First-principles data

We ran PET-OMat-S (machine-learned potential) on tetragonal Hf2ZrWO8 [P-4m2] and found that its bulk modulus B_0 is 186 GPa. We ran SevenNet-0 (machine-learned potential) on a neutral O interstitial in Cu2OSe [P-4m2] (32-atom cell, from the pure elements) and found that its formation energy is -0.14 eV. When monoclinic Ti4Ge2Ni3Si3 [C2] is calculated with BLYP (remark: doubtful: it includes the strain energy of another functional's geometry), the ΔH_mix relative to Ti2GeSi3 (C2) and Ti2GeNi3 (C2) is 72.10 meV atom⁻¹. We ran r²SCAN+D3(BJ) on rhombohedral Ag4Al [R-3m] and found that its electronic DOS in a window of about ±0.4 eV centered on the Fermi energy is 0.271 states/eV per atom. When a neutral Rb vacancy in RbMgBO3 [P63/mmc] (36-atom cell) is calculated with r2SCAN meta-GGA (remark: doubtful: the moment doesn't fit the electron count, so bands are partly filled on this k-mesh), the total spin moment m_s of the cell is 0.777 μB and the largest single-site spin moment (m_max) is 0.070 μB. Experimentally, unstrained PtSe2 (trigonal, C6, P-3m1) has a = 3.724, c = 5.062 Å. When 1T-platinum(IV) selenide [P-3m1] (ε_biaxial = +1.5%, strain plane (0001)) is calculated with PBE+D3(BJ), the a is 3.828 Å and the unit cell dimension c is 4.722 Å. We ran PBEsol+D3 on a (110) film of Si2N2O (about 14 Å thick) and found that its EA is 2.99 eV. We ran rev-vdW-DF2 on P substituting for As in lautite (CuAsS) [Pnma] (12.5% P) and found that its electronic DOS in a window of about ±0.4 eV centered on the Fermi energy is 0.103 states/eV per atom. Experiment gives NaCl (Fm-3m) a band gap of 8.7 eV (single crystal, direct). We ran HSE06@PBE on rock-salt NaCl and found that its calculated energy gap is 6.30 eV. We ran HSE06 hybrid DFT on a neutral Ge-on-C antisite (next to 2 Ge and 2 Si) in SiGeC2 [P-4m2] (32-atom cell) and found that its calculated largest energy gap near the Fermi level is 0.832 eV and its calculated ε(lowest unoccupied) − ε(highest occupied) is 0.832 eV. We ran HSE06@PBE on the (001) surface of MgSiO3 [Pnma] (9.7 Å film) and found that its EA is 2.88 eV. When the (100) face of tetragonal AlPS4 (aluminium thiophosphate) [I-4] (thickness t = 8.3 Å) is calculated with r2SCAN meta-GGA, the calculated smallest valence-to-conduction band gap at the same k-point is 2.493 eV. We ran vdW-DF-cx on a neutral C vacancy (next to 1 Si) in Pt2Si3C3Sn2 [P3m1] (40-atom cell) and found that its electronic DOS in a window of about ±0.4 eV centered on the Fermi energy is 0.233 states/eV per atom. When a neutral Se-on-Sn antisite (site 2 of 2) in SnSSe [R3m] (24-atom cell, from the pure elements) is calculated with PET-OMat-S (machine-learned potential), the formation energy is 1.88 eV. When rhombohedral InGaAl2P4 [R3m] is calculated with PBE+D3(BJ), the atomic volume is 21.6 A^3/atom. When rhombohedral MgAl [R-3m] is calculated with DFT (PBEsol), the atomic volume is 19.1 A^3/atom. When the (100) face of orthorhombic In3NAs2 [Imm2] (thickness t = 8.1 Å) is calculated with DFT (PBE), the EA is 4.25 eV. When a neutral N-site vacancy (site 2 of 2) in rhombohedral Hf2N2ClBr [R3m] (24-atom supercell) is calculated with PBE+D3(BJ), the average outward relaxation of the first-neighbor shell around the defect is 0.011 Å and the maximum host-atom displacement is 0.089 Å. We ran rVV10 on a 2D slab of monoclinic NiPS4 [C2/m] (2-layer) and found that its electron work function is 5.56 eV. We ran DFT (PBE) on trigonal TiSnSi2O8 [P3] and found that its atomic volume is 19.5 A^3/atom. We ran DFT (PBEsol) on a Mg substitutional on In (4-fold site) in monoclinic In2S3 (indium sulphide) [Cc] (dopant: Mg, 12.5%) and found that its a is 11.84 Å, its unit cell dimension b is 6.886 Å, its unit cell dimension c is 7.645 Å, its avg. dopant–NN distance (4 neighbors) is 2.453 Å and its atomic volume change ΔΩ/Ω_0 is 0.425 %. We ran DFT (PBE) on the (10-10) face of hexagonal WSiC2 [P6_3mc] (thickness t = 13.4 Å) and found that its average nearest-neighbor distance ⟨d_NN⟩ is 1.909 Å, its film thickness t from the outermost nuclear positions is 12.82 Å and its shortest interatomic contact is 1.808 Å. In the lab, bulk Cs2O (R-3m) shows a smallest direct gap of 2.2 eV (powder, 4.2 K, optical absorption). When the (11-20) surface of Cs2O [R-3m] (4.3 Å film) is calculated with r2SCAN meta-GGA, the calculated smallest valence-to-conduction band gap at the same k-point is 1.028 eV. When the (100) surface of Ge2Si [C2/m] (17.8 Å film, hydrogen-capped) is calculated with DFT-LDA, the EA is 3.48 eV. In experiments on TiO2 (phase not stated), the ionisation energy is 7.3 eV. We ran revPBE on the (010) face of orthorhombic TiO2 (titania) [Pnma] (thickness t = 7.5 Å) and found that its VBM depth below vacuum is 7.53 eV. We ran DFT (PBEsol) on the (11-20) face of 2H-copper(I) aluminate [P6_3/mmc] (thickness t = 7.1 Å) and found that its EA is 3.18 eV. We ran HSEsol on the (11-20) surface of Al3InAsSb3 [R3m] (4.3 Å film) and found that its EA is 3.26 eV. We ran rVV10 on a 2D slab of rhombohedral MgSiTe3 [R3m] (thickness 1 layer) and found that its average nearest-neighbor distance ⟨d_NN⟩ is 2.820 Å, its distance between the outermost atomic planes is 7.085 Å and its a is 3.965 Å. When the (100) face of tetragonal SrRu2As2 [I4/mmm] (thickness t = 8.3 Å) is calculated with DFT-LDA (remark: doubtful: it includes the strain energy of another functional's geometry), the surface formation energy is 1.70 J/m^2. When a Zr substitutional on Sr in orthorhombic SrAg2 [Imma] (site fraction 1/8) is calculated with SevenNet-l3i5 (machine-learned potential), the ΔE_sub is 2.13 eV. We ran DFT (PBE) on monoclinic Bi2VAsO8 [C2] and found that its a is 7.305 Å, its unit cell dimension b is 11.81 Å and its unit cell dimension c is 5.166 Å. When the (11-20) face of rhombohedral Zn2SSe [R3m] (thickness t = 5.8 Å) is calculated with RPBE, the EA is 3.44 eV.